hybrid DFT (HSE06) gives Mg4 O5 Zn1 (space group I4/mmm, no. 139) (at 6 GPa) a calculated smallest direct gap of 5.797 eV. HISS predicts that Ta2NbSi2 (space group P4/mbm) (remark: without LO-TO splitting) has a top optical phonon of 494 cm-1. DFT (PBEsol) gives inverse Heusler Mn2RuSn (space group F-43m) (on the lattice of Mn2FeSn) (remark: doubtful) a density of states within about 0.2 eV of the Fermi level of 0.433 states/eV per atom, a mean Fermi velocity of 2.235 10⁵ m/s, a spin polarisation near the Fermi level of 90.99 % and a largest spin moment on one atom of 2.878 μB. hybrid DFT (HSE06) gives wurtzite BP a calculated band gap of 1.70 eV. As measured, BP (adamantine, F-43m) has a band gap of 2.0 eV (300 K). DFT (PBEsol) gives Ba2SrAs2 (space group P-3m1) an energy of formation of -1.07 eV/atom. vdW-DF3-opt2 predicts that S2 V3 (space group I4/mmm, no. 139) (remark: doubtful: it includes the strain energy of another functional's geometry) has an energy of formation of -0.82 eV/atom. DFT (PBEsol) predicts that Si3 Sn2 (space group Imm2, no. 44) has a density of states within about 0.2 eV of the Fermi level of 0.078 states/eV per atom. EAM (force field) predicts that D022 TaAl3 (-1.5% biaxial strain in the (100) plane) has a lowest optical phonon at the zone centre (negative if imaginary) of 115.2 cm⁻¹. r2SCAN+D3(BJ) predicts that Al3 Rh1 S6 (space group R-3, no. 148) has a static permittivity of 15.5. hybrid DFT (HSE06) predicts that Ge1 Mg6 O8 (space group Fm-3m, no. 225) (-1.5% biaxial strain in the (001) plane) has a calculated band gap of 6.31 eV. SG4 predicts that Ag1 Cu2 Ni1 (space group P4mm, no. 99) has a density of states within about 0.2 eV of the Fermi level of 0.534 states/eV per atom, a mean Fermi velocity of 5.032 10⁵ m/s, a Drude plasma energy (mean over directions) of 5.861 eV, a Drude plasma energy (in the basal plane) of 5.821 eV, a Drude plasma energy (along c) of 5.940 eV and a resistivity times mean free path, ρλ (mean over directions) of 8.743 10⁻¹⁶ Ω m². r2SCAN+rVV10 gives tellurantimony (Sb2Te3) (+1.6% uniaxial strain along [1-100]) a volume of 33.1 Å³/atom. Measurements on unstrained Sb2Te3 (R-3m) find a volume of 31.97 Å³/atom (302 K, diffraction). DFT (PBEsol) gives Al1 Cl6 In2 Rb1 (space group R3, no. 146) a density of 3.098 g/cm³, a mean distance to the nearest neighbour of 2.562 Å, a lattice constant a of 7.511 Å, a lattice constant c of 18.26 Å and a mean distance from the Al site to its 6 nearest neighbours of 2.336 Å. PET-MAD-S 1.6 (machine-learned potential) gives Ag1 Ca1 Cu1 Si2 (space group I-4m2, no. 119) (remark: without LO-TO splitting) a top optical phonon of 425 cm-1. DFT (PBEsol) gives TiCuAl2 (space group P4/mmm) a volume of 14.3 Å³/atom. RPA@r2SCAN predicts that VMoN2 (space group P-3m1) has an energy of formation of -0.76 eV/atom.